Simulation summary

Formula & Symmetry & System & Theory & Volume [Å³ per atom] & measured \\
\hline
ordered CdS₀.₈Se₀.₂ & Cm & - & MACE-MPA-0 (machine-learned potential) & 27 & - \\
barium ditelluride & I4/mcm & - & PET-OMAD-S (machine-learned potential) & 37 & - \\
CsCl-type TiRu & - & - & PBE+rVV10L & 14 & volume = 14.42 Å³/atom (diffraction) \\
rocksalt cadmium(II) telluride & Fm3̄m & - & DFT (PBEsol) & 27 & CdTe (F-43m): volume = 34.01 Å³/atom (diffraction) \\
La₃YO₆ (lanthanum yttrium oxide) & P3m1 & - & DFT (PBE) & 16 & - \\
Sc₃IrC₄ (scandium iridium carbide) & Immm & - & DFT-LDA & 11 & Sc3IrC4 (C2/m): volume = 11.57 Å³/atom (diffraction) \\
ZrSiC2 & P3m1 & - & PET-OMat-S (machine-learned potential) & 13 & - \\
InGaAl₂O₆ (indium gallium aluminum oxide) & R3 & - & PET-OMat-S (machine-learned potential) & 10 & - \\
NaBiHf₂O₆ (sodium bismuth hafnium oxide) & P4mm & - & DFT (PBE) & 14 & - \\
TiSiO4 & Cmmm & -1% biaxial strain in the (001) plane & rigid-ion Morse (force field) & 9 & - \\
GeSi₁₁ & Pmm2 & ε_[010] = +3%, uniaxial & Tersoff (force field) & 21 & - \\
MnP-type nickel monosilicide & - & - & DFT (PBEsol) & 12 & volume = 12.15 Å³/atom (diffraction) \\